DFT results

With MACE-MPA-0 (machine-learned potential), we obtain for Hf1 Mg2 O6 Ti1 (R3, No. 146) a lowest zone-centre optic mode frequency (negative when imaginary) of 159.9 1/cm.

Calculations on Sb1 Te1 Th1 (P4/nmm, No. 129) with r²SCAN yield a lowest zone-centre optic mode frequency (negative when imaginary) of 54.72 1/cm.

Calculations on Mo1 O6 Pb1 Sr2 (Fm$\bar{3}$m, No. 225) with PET-OMat-S (machine-learned potential) yield a lowest zone-centre optic mode frequency (negative when imaginary) of -199.4 1/cm.

With PET-OMat-S (machine-learned potential), we obtain for Ni1 Se2 Zn1 (R$\bar{3}$m, No. 166) ((0001) plane strained biaxially by -2.4%, remaining dimensions unchanged) a lowest zone-centre optic mode frequency (negative when imaginary) of 76.79 1/cm.

Calculations on Al1 As1 Ga1 Sb1 (Pmm2, No. 25) ((001)-plane biaxial strain: -3%) with SevenNet-0+D3(BJ) (machine-learned potential) yield a lowest zone-centre optic mode frequency (negative when imaginary) of 74.45 1/cm.

Calculations on Si3 Sn1 (P3m1, No. 156) with GGA-PBEsol yield a lowest zone-centre optic mode frequency (negative when imaginary) of 46.50 1/cm.

With LDA, we obtain for Pb1 S1 Te1 Zn1 (R3m, No. 160) (remark: doubtful: it relaxed to a cell whose proportions differ from the given one's by over 8%) a lowest zone-centre optic mode frequency (negative when imaginary) of 70.33 1/cm.

With RPBE, we obtain for Na2 O1 (Pn$\bar{3}$m, No. 224) (constrained to the Ag$_{2}$O lattice) a lowest zone-centre optic mode frequency (negative when imaginary) of -79.68 1/cm.

With PET-OMat-S+D3(BJ) (machine-learned potential), we obtain for Al1 Ga1 In1 N3 (C2/m, No. 12) a lowest zone-centre optic mode frequency (negative when imaginary) of 108.7 1/cm.

Calculations on eitelite Na$_{2}$MgC$_{2}$O$_{6}$ (at a pressure of 2.5 GPa) with r²SCAN yield a lowest zone-centre optic mode frequency (negative when imaginary) of 119.9 1/cm, a mean clamped-ion dielectric constant of 2.433, a n$_{avg}$ (long-wavelength limit, mean over directions) of 1.560 and a n$_{e}$ − n$_{o}$ of -0.149. Measurements on Na2MgC2O6 (R-3) at ambient pressure find a refractive index of 1.45 (at 589 nm, along c).

Calculations on Al1 In1 N2 (P3m1, No. 156) with PET-MAD-S 1.6 (machine-learned potential) yield a lowest zone-centre optic mode frequency (negative when imaginary) of 70.71 1/cm.

Calculations on CaZn2N2 (P-3m1) with GGA-PBE yield a lowest zone-centre optic mode frequency (negative when imaginary) of 145.7 1/cm.

With MACE-MPA-0 (machine-learned potential), we obtain for CuCdGaO3 (P3m1) a lowest zone-centre optic mode frequency (negative when imaginary) of -32.31 1/cm.

With r²SCAN, we obtain for fluorite-type PtSn$_{2}$ a lowest zone-centre optic mode frequency (negative when imaginary) of 128.6 1/cm.

With Tersoff (force field), we obtain for 4H-Ge ((0001)-plane biaxial strain: +1%) a lowest zone-centre optic mode frequency (negative when imaginary) of 73.92 1/cm.

With GGA-PBE, we obtain for CuPt-ordered In2AsSb (R3m) a lowest zone-centre optic mode frequency (negative when imaginary) of 36.72 1/cm.